Computed values

## orthorhombic WNbSi4 (space group Amm2, No. 38), (010)-plane biaxial strain: -1.2%
DFT (r2SCAN) results
computed VBM–CBM gap: 0.00 eV

## trigonal ordered W0.5Mo0.5S0.75Se1.25 (space group P3m1, No. 156), (0001)-plane biaxial strain: -1.6%
PBE+D3(BJ) results
computed VBM–CBM gap: 0.58 eV

## orthorhombic Al2GaN3 (space group Cmcm, No. 63)
SCAN results
computed VBM–CBM gap: 2.77 eV
measured: Al2GaN3 (alloy, P63mc): band gap 4.87 eV (film, optical transmittance and reflectance)

## orthorhombic HfSi2O6 (space group C222, No. 21), (100)-plane biaxial strain: -0.8%
PBE0 results
computed VBM–CBM gap: 7.32 eV

## orthorhombic VTiO4 (space group Cmmm, No. 65), (100)-plane biaxial strain: +0.8%
DFT (PBE) results
computed VBM–CBM gap: 0.00 eV

## monoclinic ordered Hf0.5Ti0.5O2 (space group P2_1/m, No. 11)
DFT (PBE) results
computed VBM–CBM gap: 2.86 eV
measured: Hf0.5Ti0.5O2 (orthorhombic, Pbcn): optical gap 3.42 eV (film, annealed, indirect allowed transition, XPS Hf:Ti 0.38:0.62, optical absorption)

## tetragonal SnMgSeTe (space group P4/mmm, No. 123)
AM05 results
computed VBM–CBM gap: 0.00 eV

## orthorhombic ScCu (space group Cmcm, No. 63)
AM05 results
computed VBM–CBM gap: 0.00 eV
measured: ScCu (CsCl type, Pm-3m): band gap 0 eV (a metal, no gap)